[PET-OMat-S (machine-learned potential)] C₂TaZr (R-3m, rhombohedral), cell parameters taken from TaNbC₂: isotropic shear modulus μ (Hill approximation) = 210.1 GPa, VRH Young's modulus = 521.3 GPa, C11 = 597.3 GPa, C12 = 179.7 GPa, C13 = 224.9 GPa, C33 = 559.9 GPa
[MACE-MPA-0+D3(BJ) (machine-learned potential)] Bi4Se3Te3 (Pm): isotropic shear modulus μ (Hill approximation) = 12.92 GPa, VRH Young's modulus = 33.83 GPa
[SevenNet-l3i5 (machine-learned potential)] MnCoNi2B4 (Pm): isotropic shear modulus μ (Hill approximation) = 91.39 GPa, VRH Young's modulus = 247.2 GPa, ν_VRH = 0.352, polycrystalline longitudinal sound velocity = 7.560 km/s, aggregate shear-wave velocity V_S = 3.611 km/s, Debye temperature from elastic constants = 601.3 K
[MACE-MPA-0 (machine-learned potential)] ordered InP₀.₅As₀.₅ (P-4m2, tetragonal): isotropic shear modulus μ (Hill approximation) = 24.39 GPa, VRH Young's modulus = 64.56 GPa, relative energy E_rel (reference: P3m1 structure) = -0.40 meV/atom, ν_VRH = 0.323, estimated Vickers hardness (empirical correlation) = 3.683 GPa, polycrystalline longitudinal sound velocity = 4.341 km/s
[MACE-MPA-0 (machine-learned potential)] Ca₂HfO₆Ru (C2/m, monoclinic): isotropic shear modulus μ (Hill approximation) = 63.86 GPa, VRH Young's modulus = 169.8 GPa
[LDA] wurtzite AlAs (P6₃mc, hexagonal): isotropic shear modulus μ (Hill approximation) = 39.67 GPa, VRH Young's modulus = 101.3 GPa, C11 = 134.6 GPa, C12 = 53.20 GPa, C13 = 38.40 GPa; vs measured: AlAs (F-43m): shear modulus = 42.4 GPa, Young's modulus = 116 GPa
[PET-MAD-S 1.6 (machine-learned potential)] zinc-blende Si₀.₅Ge₀.₅: isotropic shear modulus μ (Hill approximation) = 47.43 GPa, VRH Young's modulus = 118.3 GPa, relative energy E_rel (reference: R3 structure) = -216.6 meV/atom, ν_VRH = 0.247, estimated Vickers hardness (empirical correlation) = 7.161 GPa, polycrystalline longitudinal sound velocity = 6.013 km/s
[PET-OMat-S (machine-learned potential)] InN₃ScY (Imm2, orthorhombic): isotropic shear modulus μ (Hill approximation) = 93.79 GPa, VRH Young's modulus = 235.7 GPa, ν_VRH = 0.256, polycrystalline longitudinal sound velocity = 6.835 km/s, aggregate shear-wave velocity V_S = 3.913 km/s, Debye temperature from elastic constants = 548.6 K
[PET-OMat-S+D3(BJ) (machine-learned potential)] ordered GaTe₀.₅Se₀.₂₅S₀.₂₅ (P3m1, trigonal): isotropic shear modulus μ (Hill approximation) = 16.60 GPa, VRH Young's modulus = 41.82 GPa, C11 = 80.74 GPa, C12 = 22.39 GPa, C13 = 9.40 GPa, C33 = 38.53 GPa
[PBE+D3(BJ)] AlN: isotropic shear modulus μ (Hill approximation) = 123.7 GPa, VRH Young's modulus = 306.6 GPa, total energy per atom referenced to the zinc-blende (B3) structure = -21.03 meV/atom, ν_VRH = 0.240, estimated Vickers hardness (empirical correlation) = 18.67 GPa; vs measured: shear modulus = 130.8 GPa, Young's modulus = 320 GPa (ceramic, hot isostatically pressed), Poisson's ratio = 0.25 (ceramic, 298 K), Knoop hardness = 1200 kgf/mm², or 11.77 GPa (wurtzite, 300 K)
[GFN1-xTB (tight binding)] Al₃As₇Ga₄ (R3m, rhombohedral): isotropic shear modulus μ (Hill approximation) = 28.58 GPa, VRH Young's modulus = 74.15 GPa, ν_VRH = 0.297, estimated Vickers hardness (empirical correlation) = 4.315 GPa, polycrystalline longitudinal sound velocity = 4.657 km/s, aggregate shear-wave velocity V_S = 2.502 km/s
[PET-MAD-S 1.6 (machine-learned potential)] CdPb₃SeTe₃ (Amm2, orthorhombic): isotropic shear modulus μ (Hill approximation) = 14.13 GPa, VRH Young's modulus = 35.74 GPa, ν_VRH = 0.265, polycrystalline longitudinal sound velocity = 2.447 km/s, aggregate shear-wave velocity V_S = 1.383 km/s, Debye temperature from elastic constants = 141.9 K
[SevenNet-0 (machine-learned potential)] Nb₂S₅ (Pmmn, orthorhombic): isotropic shear modulus μ (Hill approximation) = 17.25 GPa, VRH Young's modulus = 46.88 GPa, ν_VRH = 0.359, polycrystalline longitudinal sound velocity = 5.009 km/s, aggregate shear-wave velocity V_S = 2.348 km/s, Debye temperature from elastic constants = 264.8 K
[PBE] SnSi5 (P3m1), on the lattice of GeSi5: isotropic shear modulus μ (Hill approximation) = 43.21 GPa, VRH Young's modulus = 113.8 GPa, C11 = 159.6 GPa, C12 = 82.67 GPa, C13 = 62.20 GPa, C33 = 196.7 GPa
[MACE-MPA-0 (machine-learned potential)] N₆Nb₅Ta (C2/m, monoclinic): isotropic shear modulus μ (Hill approximation) = 159.6 GPa, VRH Young's modulus = 422.3 GPa
[SevenNet-0 (machine-learned potential)] ordered In₀.₂Sc₀.₈N (R3m, rhombohedral): isotropic shear modulus μ (Hill approximation) = 47.08 GPa, VRH Young's modulus = 127.1 GPa, C11 = 223.2 GPa, C12 = 112.2 GPa, C13 = 93.50 GPa, C33 = 227.3 GPa
[PET-MAD-S 1.6 (machine-learned potential)] CNNbTi (P3m1, trigonal): isotropic shear modulus μ (Hill approximation) = 133.2 GPa, VRH Young's modulus = 339.4 GPa, C11 = 457.5 GPa, C12 = 89.13 GPa, C13 = 154.5 GPa, C33 = 575.7 GPa; vs measured: CNNbTi (alloy, Fm-3m): Young's modulus = 460 GPa (sound velocity)
[PET-OMAD-S (machine-learned potential)] Ge₂S₃Sn (Cm, monoclinic): isotropic shear modulus μ (Hill approximation) = 21.95 GPa, VRH Young's modulus = 55.97 GPa, ν_VRH = 0.275, polycrystalline longitudinal sound velocity = 3.871 km/s, aggregate shear-wave velocity V_S = 2.158 km/s, Debye temperature from elastic constants = 258.7 K
[EAM (force field)] PdPtNi (P3m1): isotropic shear modulus μ (Hill approximation) = 61.06 GPa, VRH Young's modulus = 167.2 GPa, C11 = 320.5 GPa, C12 = 181.0 GPa, C13 = 152.1 GPa, C33 = 310.1 GPa
[MACE-MPA-0 (machine-learned potential)] Cl₆GeZn (R-3, rhombohedral): isotropic shear modulus μ (Hill approximation) = 10.17 GPa, VRH Young's modulus = 26.03 GPa, C11 = 27.03 GPa, C12 = 7.59 GPa, C13 = 17.58 GPa, C33 = 59.86 GPa
[GFN1-xTB (tight binding)] ordered Sn₀.₁Si₀.₄Ge₀.₅ (Imm2, orthorhombic): isotropic shear modulus μ (Hill approximation) = 35.57 GPa, VRH Young's modulus = 92.13 GPa, ν_VRH = 0.295, estimated Vickers hardness (empirical correlation) = 5.371 GPa, polycrystalline longitudinal sound velocity = 5.444 km/s
[PBE] As₄Ge₃ (P-43m, cubic): isotropic shear modulus μ (Hill approximation) = 27.87 GPa, VRH Young's modulus = 69.81 GPa, C11 = 76.28 GPa, C12 = 32.40 GPa, C44 = 32.71 GPa
[PET-OMAD-S (machine-learned potential)] Cd₆S₅Se (P-3m1, trigonal): isotropic shear modulus μ (Hill approximation) = 34.48 GPa, VRH Young's modulus = 89.83 GPa, C11 = 120.1 GPa, C12 = 51.82 GPa, C13 = 55.56 GPa, C33 = 115.9 GPa
[SevenNet-l3i5 (machine-learned potential)] Fe₂MnNi₉ (P-3m1, trigonal): isotropic shear modulus μ (Hill approximation) = 79.71 GPa, VRH Young's modulus = 209.4 GPa, C11 = 323.2 GPa, C12 = 136.8 GPa, C13 = 109.9 GPa, C33 = 327.1 GPa